formula; space group; case; experiment; method; remark; result
Ga2Al5SiP2Sb6; Cm; close pair; -; PET-OMat-S (machine-learned potential); -; interaction energy of the pair (negative for attraction) 0.213 eV
Sr5MgIn4; P4/mmm; (110) surface, 11.4 Å film; -; HSE; -; work function 2.89 eV
intermetallic Rh3CoNi3Al7; No. 1; neutral Ni vacancy (V_{Ni}) (next to 8 Al, 2 Ni and 4 Rh), 28-atom supercell; -; r2SCAN+rVV10; -; "density of states within about 0.4 eV of the Fermi level 0.337 states/eV per atom; spin polarisation near the Fermi level 10.09 %; net spin moment of the cell 3.034 μB; largest spin moment on one atom 1.202 μB"
hafnium zirconium chromium nitride HfZr2Cr2N5; No. 12; (100) surface, 10.4 Å thick; -; r²SCAN; -; net moment 0.63 μB/atom
ZnAl4GeN6; Cm; As substituting for N (site 4 of 4), 1 in 18; -; EV93; -; "calculated widest gap near the Fermi level 2.184 eV; calculated gap between filled and empty levels 2.184 eV"
intermetallic FeCo2Ni; No. 99; -; -; GGA-PBEsol; -; volume 10.6 Å³/atom
Ba3CaMg; Cmcm; (010) surface, 12.1 Å film; -; GGA-PBEsol; -; density of states within about 0.2 eV of the Fermi level 1.673 states/eV per atom
HP-clinoenstatite magnesium metasilicate; -; C substituting for Si (C_{Si}), substitution level 1/8; undoped MgSiO3 (enstatite, Pbca): band gap 8.8 eV (300 K, normal-incidence specular reflectance); DD-RSH-CAM; -; "calculated widest gap near the Fermi level 9.248 eV; calculated gap between filled and empty levels 9.248 eV"
rock-salt CaO; Fm-3m; -; band gap 6.9 eV (direct, from optical data); HSEsol; -; calculated band gap 5.20 eV
NaBaScSi2O7; P21/m; H substituting for O (site 1 of 5), 1 in 14; -; GGA-PBEsol; -; "net spin moment of the cell 1 μB; largest spin moment on one atom 0.095 μB"
lenaite (silver iron sulfide); -; Cu substituting for Ag (Cu_{Ag}), substitution level 1/16; -; vdW-DF-cx; -; "net spin moment of the cell 0.000 μB; largest spin moment on one atom 3.186 μB"
titanium vanadium carbide Ti5V3C4; No. 8; neutral vanadium vacancy (Vac_{V}) (site 2 of 3), 36-atom supercell; -; HSE; -; density of states within about 0.4 eV of the Fermi level 0.474 states/eV per atom
erbium palladium silicide ErPd2Si2; No. 139; -; ordered moment 8.2 μB (for Er, 166Er Mössbauer hyperfine field); r²SCAN; -; "density of states within about 0.2 eV of the Fermi level 0.769 states/eV per atom; spin polarisation near the Fermi level -38.44 %; largest spin moment on one atom 2.879 μB"
silver titanium telluride Ag4TiTe4; No. 121; -; -; GGA-PBEsol; -; energy of formation -0.23 eV/atom
intermetallic Mg3Ga2Al; -; (010) thin film, approximately 7 Å in thickness, {001}-oriented with respect to the parent tetragonal axes; -; PBEsol+D3(BJ); -; work function 3.61 eV
hafnium zirconium titanium selenide Hf2Zr2TiSe10; No. 156; neutral Se vacancy (V_{Se}) (site 10 of 10), 45-atom supercell; -; rVV10; -; density of states within about 0.4 eV of the Fermi level 0.370 states/eV per atom
6R-tantalum disulfide; -; Al substituting for Ta (Al_{Ta}) (site 2 of 2), substitution level 1/8; -; TM; -; density of states within about 0.4 eV of the Fermi level 0.396 states/eV per atom
TaTe2H; No. 160; neutral H vacancy (V_{H}), 28-atom supercell, elemental reference states; -; r2SCAN+D3(BJ); -; defect formation energy 0.59 eV
copper tin sulfide CuSnS3; No. 11; -; -; rMS-RPBEl; doubtful: it includes the strain energy of another functional's geometry; energy of formation -0.08 eV/atom
Cu2SnS3; Fdd2; (010) surface, 17.1 Å film; -; GGA-PBEsol; -; surface energy 0.49 J/m2
Pb2O3; -; (001) film, about 9 Å thick, with Si for the outermost Pb; -; HSE; -; electron affinity 5.40 eV
Ta3VCr7Al; P3m1; neutral Cr vacancy (site 1 of 3), 36-atom cell, from the pure elements; -; GGA-PBEsol; -; defect formation energy 2.88 eV
Zr4NiGe; I422; -; -; HSE; doubtful: it includes the strain energy of another functional's geometry; energy of formation -0.51 eV/atom
GeSi3C; R-3m; (11-20) surface, 7.2 Å film; -; HSE; -; work function 4.86 eV